We ran PET-MAD-S 1.6 (machine-learned potential) on HgCdCs2H6 (space group Fm-3m) (remark: without LO-TO splitting) and found that its top optical phonon is 948 cm-1.

We ran PET-OMat-S (machine-learned potential) on Al2ScIn2N5 (space group R3m) (remark: without LO-TO splitting) and found that its top optical phonon is 770 cm-1.

We ran SevenNet-l3i5+D3(BJ) (machine-learned potential) on gadolinium oxide bromide (space group P4/nmm) ((001) biaxial strain, ε∥ = -3%, ε⊥ = 0) (remark: without LO-TO splitting) and found that its top optical phonon is 531 cm-1.

We ran LAK on rocksalt hafnium(III) nitride (remark: without LO-TO splitting) and found that its top optical phonon is 488 cm-1.

When rutile MgF2 (space group P42/mnm) is calculated with r2SCAN+D3(BJ) (remark: without LO-TO splitting), the top optical phonon is 525 cm-1. In the lab, MgF2 (P42/mnm) shows a highest zone-centre phonon of 511.2 cm⁻¹ (rutile, single crystal, 300 K, Raman spectroscopy).

When lonsdaleite-type elemental tin is calculated with PET-OMat-S (machine-learned potential) (remark: without LO-TO splitting), the top optical phonon is 180 cm-1. Experimentally, Sn (β-Sn, I41/amd) has a highest zone-centre phonon of 126.6 cm⁻¹ (Γ5 mode, zero-pressure value of fit to pressure data, Raman spectroscopy).

When Hf3Sr2BaO9 (space group P4/mmm) is calculated with GGA-PBEsol (remark: without LO-TO splitting), the top optical phonon is 803 cm-1.

We ran AM05 on rocksalt yttrium monoantimonide (remark: without LO-TO splitting) and found that its top optical phonon is 169 cm-1.

When ZrSi4C5 (space group P3m1) is calculated with PET-OMAD-S (machine-learned potential) (remark: without LO-TO splitting), the top optical phonon is 878 cm-1.

We ran MACE-MPA-0+D3(BJ) (machine-learned potential) on ordered In0.75Ga0.25P (space group P-4m2) ((001) in-plane biaxial strain of -1.6%) (remark: without LO-TO splitting) and found that its top optical phonon is 356 cm-1.

When rhombohedral LaAlO3 (space group R-3c) (at 3 GPa) is calculated with GGA-PBEsol (remark: without LO-TO splitting), the top optical phonon is 773 cm-1.

When AlGaAsSb (space group I212121) is calculated with GGA-PBEsol (remark: without LO-TO splitting), the top optical phonon is 350 cm-1.

When CrZr2B2 (space group P4/mbm) is calculated with GGA-PBE (remark: not the ground state; without LO-TO splitting), the top optical phonon is 660 cm-1.

When ordered Sc0.5In0.5N (space group R-3m) is calculated with PET-MAD-S 1.6 (machine-learned potential) (remark: without LO-TO splitting), the top optical phonon is 606 cm-1.

We ran MACE-MPA-0 (machine-learned potential) on 4H-germanium carbide ((0001) in-plane biaxial strain of +1%) (remark: without LO-TO splitting) and found that its top optical phonon is 681 cm-1.

When CeNi4Sn (space group Cmmm) is calculated with MACE-MPA-0 (machine-learned potential) (remark: without LO-TO splitting), the top optical phonon is 297 cm-1.